EV93 gives MnGa₂O₄ [I4̄, No. 82] a largest local spin magnetic moment μ_spin of 4.454 μB. In the lab, MnGa2O4 (cubic, Fd-3m) shows an ordered moment of 3.6 μB (for Mn, 4.2 K).
r2SCAN meta-GGA gives Ti₂Nb₃ [R3̄m, No. 166] a theoretical density of 7.061 g/cc, an avg. NN distance r_NN of 2.747 Å, a cell parameter a of 4.654 Å, a c lattice constant of 14.08 Å and an average distance from the Nb site to its 8 nearest neighbors of 2.837 Å.
SevenNet-l3i5+D3(BJ) (machine-learned potential) gives Ruddlesden-Popper Ba₂ZrO₄ [I4/mmm, No. 139] (-4.5% biaxial strain parallel to (001)) a cell volume per atom of 16.2 Å³ per atom. In experiments on unstrained Ba2ZrO4 (I4/mmm), the volume is 17.16 Å³/atom (diffraction).
SOGGA11 predicts that In₄AlPAs₄ [Imm2, No. 44] has a formation energy of -0.25 eV per atom.